A two-dimensional structure of InSe (2L, θ = 180°, Se-over-hollow registry) was studied in PBE+D3(BJ), where its lattice parameter a equals 4.034 Å, its mean distance to the closest neighbouring atom equals 2.663 Å, its distance between the outermost atomic planes equals 13.63 Å and its centre-to-centre interlayer spacing equals 8.258 Å.

Cu$_4$TiS$_4$ in I$\bar{4}$2m was studied in PET-OMAD-S (machine-learned potential), where its enthalpy of formation equals -0.66 eV/atom.

WSiC$_2$ in P6$_3$mc was studied in PET-MAD-S 1.6 (machine-learned potential), where its enthalpy of formation equals 0.23 eV/atom.

Within PBE, TaW$_3$ in R$\bar{3}$m is found to have a mean atomic volume of 16.5 A^3/atom.

A two-dimensional structure of CoBr$_2$ (bilayer, 0° twist, Br atop Br) was studied in vdW-DF2, where its maximum site-projected spin moment equals 2.502 μ_B and its bilayer E$_{bind}$ per unit area equals 0.183 J m⁻².

WVO$_4$ in Pnc2 was studied in HSEsol, where its net spin moment equals 0.50 Bohr magnetons per atom.

Within PBE, CoNiCu$_2$ in P4mm is found to have an enthalpy of formation of 0.05 eV/atom.

face-centered cubic Cu was studied in PBE, where its lattice parameter a equals 3.635 Å, its density equals 8.791 g/cm3, its mean distance to the closest neighbouring atom equals 2.570 Å and its average distance from Cu to its 12 nearest neighbors equals 2.570 Å. In the lab, Cu (Fm-3m) shows a = 3.61 Å (cubic) and a density of 8.93 g/cm³ (fcc).

Within revPBE, PdPtGe$_2$ in Pmc2$_1$ (1/1 superlattice) (remark: doubtful: it includes the strain energy of another functional's geometry) is found to have an enthalpy of formation of -0.45 eV/atom.

fcc Pt was studied in PBE (remark: doubtful), where its N(E) within ~0.4 eV of E$_F$ equals 1.562 states/eV per atom.

Within SevenNet-0 (machine-learned potential), Au$_2$AlPbO$_4$ in P$\bar{6}$m2 (2/2 superlattice) is found to have a bulk modulus K of 137 GPa.

CrFeC2 in P-6m2 was studied in BLYP (remark: doubtful: it includes the strain energy of another functional's geometry), where its enthalpy of formation equals 0.14 eV/atom.

Within r2SCAN, TaWMo$_2$As$_4$ in Pmm2 is found to have a mean atomic volume of 16.5 A^3/atom.

Within PBEsol, a two-dimensional structure of HfSSe (bilayer, parallel stacking, S over Hf) (remark: doubtful) is found to have an ionization potential (IP) of 5.71 eV.

Within r2SCAN+D3(BJ), SnCl$_4$ in P2/c is found to have an average distance from Sn to its 6 nearest neighbors of 2.475 Å.

Within optB88-vdW, a two-dimensional structure of TiSe$_2$ (two monolayers stacked with a 180° twist, selenium above titanium) is found to have a computed VBM–CBM gap of 0.00 eV.

Within PBE+D3(BJ), a two-dimensional structure of ZrSSe (two monolayers stacked with a 180° twist, sulfur above selenium) is found to have a lattice parameter a of 3.690 Å, a mean distance to the closest neighbouring atom of 2.598 Å, a distance between the outermost atomic planes of 9.511 Å and a centre-to-centre interlayer spacing of 6.460 Å.

Within vdW-DF, a two-dimensional structure of MoSe$_2$ (2L, θ = 180°, Se atop Se) is found to have a computed VBM–CBM gap of 1.52 eV.

CuNi in P4/mmm (3/3 superlattice) was studied in PBE, where its net spin moment equals 0.25 Bohr magnetons per atom.

Within HSEsol, a sheet of MoTe2 (two layers, turned 180°, Te over Te) is found to have a computed VBM–CBM gap of 1.56 eV.

Within PET-OMat-S (machine-learned potential), Ag4CoCuSn2 in Pm (1 + 1 superlattice) is found to have an enthalpy of formation of 0.11 eV/atom.

ordered Ta$_{0.5}$Nb$_{0.5}$N in Pmm2 was studied in r2SCAN, where its enthalpy of formation equals -1.37 eV/atom.

ScBN$_2$ in P3m1 was studied in PET-OMAD-S (machine-learned potential), where its second-order elastic constant C$_{11}$ equals -776.4 GPa, its second-order elastic constant C$_{12}$ equals 1077 GPa, its second-order elastic constant C$_{13}$ equals 147.1 GPa, its second-order elastic constant C$_{33}$ equals 365.3 GPa and its second-order elastic constant C$_{44}$ equals -419.2 GPa.

A two-dimensional structure of WSeTe (2L, θ = 180°, Se-over-hollow registry) was studied in LDA (remark: doubtful), where its ionization potential (IP) equals 4.21 eV.

Within PBE, rhombohedral Bi in R-3m is found to have a mean atomic volume of 36.9 A^3/atom. In experiments on it, the volume is 35.38 Å³/atom (diffraction).

Within TPSS, CrS$_2$ in I$\bar{4}$2d (remark: doubtful: it includes the strain energy of another functional's geometry) is found to have an enthalpy of formation of -0.28 eV/atom.

Within LDA+U, a two-dimensional structure of Cr$_2$Se$_2$Te (bilayer, parallel stacking, Te above subsurface Se) is found to have a net spin moment of 1.25 Bohr magnetons per atom.

Within PBE, half-Heusler LaPtBi in F-43m is found to have an enthalpy of formation of -1.05 eV/atom.

Within LDA, VO$_2$(R) is found to have a N(E) within ~0.4 eV of E$_F$ of 0.572 states/eV per atom, a spin polarization near E$_F$ of 60.67 % and a maximum site-projected spin moment of 0.762 μ_B.

Within PBE, a two-dimensional structure of WSe$_2$ (2L, θ = 180°, Se-over-hollow registry) is found to have an ionization potential (IP) of 4.89 eV.

ordered Cd$_{0.75}$Hg$_{0.25}$Se$_{0.25}$S$_{0.25}$Te$_{0.5}$ in P3m1 (1/1 superlattice) was studied in LDA, where its highest Γ-point phonon frequency of the simulation cell equals 273.3 cm-1.

NbW$_2$CrP$_2$ in P4mm was studied in r2SCAN, where its N(E) within ~0.4 eV of E$_F$ equals 0.480 states/eV per atom.